First-principles data

At the GGA-PBEsol level, alpha-BFO (ε_biax = +2% in the (101̄0) plane, all other strains zero) shows a total magnetic moment per atom of 0.00 μB per atom. In experiments on BiFeO3 (perovskite), the saturation moment per atom is 0.01 μB (in a saturating field, 5 K, weak ferromagnetism of canted antiferromagnet, epitaxial film, SQUID magnetometry).
According to r2SCAN meta-GGA, cubic lanthanum dihydride (+3% biaxial strain parallel to (110)) has a ρ(300 K) of 25.2 uOhm cm. When unstrained LaH2 (Fm-3m) is measured, the resistivity is 30 μΩ cm (295 K).
At the HISS+SOC level, monoclinic IrSnTe [#14] (-3% biaxial strain parallel to (001)) shows a calculated minimum direct band gap of 1.223 eV, an energy difference ΔE with respect to the unstrained lattice of 38.82 meV/atom and a ⟨σ_∥⟩ (tension positive) of -9.789 GPa.
At the TM level, orthorhombic Ti₅Al [#65] shows a near-Fermi-level density of states (DOS, window half-width ≈ 0.2 eV) of 1.243 states/eV per atom.
At the r2SCAN+D3(BJ) level, trigonal HfVI₆ [#162] (remark: not the ground state) shows a formation energy of -1.24 eV per atom.
According to GGA-PBEsol, orthorhombic TiTaNi [#69] has a bulk modulus B_0 of 192 GPa.
According to optB88-vdW, tetragonal BeZnS₂ [#115] (+3% [001] uniaxial strain) has an energy difference ΔE with respect to the unstrained lattice of 4.061 meV/atom and a uniaxial stress σ (positive in tension) of 2.675 GPa.
According to WC, cubic Cu₂Ge [#225] has a frequency of the lowest Γ-point optical mode (negative values denote imaginary frequencies) of 155.7 cm^-1.
According to r2SCAN meta-GGA, Cu2ZnO4 [I41/amd] (remark: doubtful: two programs disagree under PBEsol) has a c-axis lattice parameter of 10.47 Å.
At the OFR2 level, YZr3N4 [Pm-3m] shows a near-Fermi-level density of states (DOS, window half-width ≈ 0.2 eV) of 0.287 states/eV per atom.
According to HSE06 hybrid DFT, SrZnO2 [P3121] has a calculated electronic band gap of 3.86 eV. Measurements on SrZnO2 (Pnma) find a band gap of 3.95 eV (nanostructure, optical absorption edge).
According to HSE06 hybrid DFT, triclinic CdAl₂SeTe₃ [#1] has a calculated minimum direct band gap of 2.522 eV.